DFT results

TiSnSe4O12 (space group P-1) was studied in MACE-MPA-0 (machine-learned potential), where its lowest ω_opt(Γ) (< 0 if imaginary) equals 31.75 cm⁻¹. Bi2O2Se (space group I4/mmm) (+1.5% uniaxial strain along [100], other dimensions held) was studied in PBEsol+D3(BJ) (remark: doubtful: the gap is so narrow that the bands may be inverted), where its electron effective mass equals 0.15 m_0. As measured, unstrained Bi2O2Se (body-centred tetragonal, I4/mmm) has an electron mass of 0.14 m_e (single crystal, in the basal plane, 10 K, ARPES). Pb3Hg3S2Se4 (space group Cm) was studied in mBJ, where its mh* (harmonic average over directions) equals 0.640 m_0. Within DFT (LDA), Fe2Pt5Ni2Si (space group P4/mmm) (remark: doubtful) is found to have a volume per atom of 13 Å³/atom. Within DFT-PBEsol, V2NiRu7Si6 (space group Fmm2) (-2.25% biaxial strain in the (001) plane) is found to have a N(E) within ~0.4 eV of EF of 0.576 states/eV per atom, an energy relative to the unstrained structure of 18.28 meV/atom and an average in-plane normal stress (+ tensile, − compressive) of -10.02 GPa. Within SevenNet-0 (machine-learned potential), W2AlInS8 (space group C2/m) (C2/m order with 0% unlike pairs) is found to have an energy relative to the Cm ordering of 9.031 meV/atom. TaWAl6 (space group C2/m) was studied in MACE-MPA-0 (machine-learned potential), where its formation energy from the elements equals -0.3 eV atom⁻¹. Ge2SnSi3C6 (space group P1) was studied in optB88-vdW (remark: doubtful: it includes the strain energy of another functional's geometry), where its formation energy from the elements equals 0.5 eV atom⁻¹. Within DFT-r2SCAN, Mg2MoSe5 (space group Cmcm) (at 15 GPa) (remark: doubtful) is found to have a refractive index at 589 nm of 2.507. Ta2Te9 (space group C2/c) was studied in r²SCAN+D3(BJ), where its density equals 7.017 g/cc, its mean nearest-neighbor separation equals 2.773 Å, its cell length a equals 11.60 Å, its b-axis length equals 13.82 Å, its cell parameter along the c axis equals 8.953 Å and its β angle of the conventional unit cell equals 95.25 degrees. OsPt4Ni3 (space group I4/mmm) was studied in AM05 (remark: doubtful: it includes the strain energy of another functional's geometry), where its formation energy from the elements equals 0.0 eV atom⁻¹. Within HLE17, HfFe2O (space group Cmmm) (spins up-up-down) is found to have a net magnetic moment μ of 0.4 μB per atom. VPtGa (space group Cmcm) (-3% uniaxial strain along [010]) was studied in DFT-HSE06, where its volume per atom equals 15 Å³/atom. Within DFT-r2SCAN, chalcopyrite ZnGeAs2 (space group I-42d) (at 2 GPa) is found to have a volume per atom of 22 Å³/atom. As measured, ZnGeAs2 (I-42d) at ambient pressure has a volume of 22.40 Å³/atom (diffraction). Si6H16O4P2 (space group P-1) was studied in rVV10, where its volume per atom equals 13 Å³/atom. CsLuCdSe3 (space group Cmcm) was studied in DFT-PBEsol, where its volume per atom equals 30 Å³/atom. Pb2BiTaO6 (space group C2/m) was studied in HSE06@PBE, where its calculated Eg equals 2.7 eV. Within HISS+SOC, W5SiN6 (space group P3m1) is found to have a N(E) within ~0.4 eV of EF of 0.372 states/eV per atom. Within PET-OMat-S (machine-learned potential), CoRu2PdGe4 (space group Pm) is found to have a volume per atom of 15 Å³/atom. Mn2Co3GaS8 (space group R-3m) was studied in MACE-MPA-0 (machine-learned potential) (remark: not the ground state), where its volume per atom equals 17 Å³/atom. CrRh (space group R-3m) was studied in DFT-r2SCAN (remark: not the ground state; doubtful), where its N(E) within ~0.2 eV of EF equals 1.127 states/eV per atom, its Fermi-surface average of vF equals 4.243 10⁵ m/s, its G_VRH equals 135.4 GPa, its Young's modulus (Voigt–Reuss–Hill average) equals 351.0 GPa, its E − E(Pmma) equals 138.7 meV/atom and its Poisson's ratio (Hill) equals 0.295. RbKP6 (space group P4/nbm) was studied in DFT-HSE06, where its energy relative to the I422 ordering equals -1.740 meV/atom. Fe14AlSn (space group Cmmm) (-2% biaxial strain in the (010) plane) was studied in DFT-r2SCAN (remark: doubtful), where its energy relative to the unstrained structure equals 10.11 meV/atom and its average in-plane normal stress (+ tensile, − compressive) equals -7.143 GPa. NiAlCl6 (space group C2/m) (+4.5% biaxial strain in the (100) plane, other dimensions held) was studied in r²SCAN+rVV10, where its mean nearest-neighbor separation equals 2.285 Å, its shortest center-to-vertex distance in the Ni coordination polyhedron equals 2.237 Å and its longest Ni–X distance (X = first-shell neighbor) equals 2.391 Å.